DFT results

When Fe3Co2Ni5 (P3m1, no. 156) is calculated with DFT (PBEsol), the cell volume per atom is 11 Å³/atom.
We ran PET-OMAD-S (machine-learned potential) on La2Al2Pb3Ge (P3m1) (+1.6% uniaxial strain along [11-20]) and found that its cell volume per atom is 28 Å³/atom.
We ran HSE12s on HfTi5C4 (P3m1, no. 156) and found that its cell volume per atom is 13 Å³/atom.
We ran DFT (PBEsol) on C40 VSi2 (P6222) and found that its cell volume per atom is 12 Å³/atom. Measurements on VSi2 (P6222) find a volume of 12.82 Å³/atom (diffraction).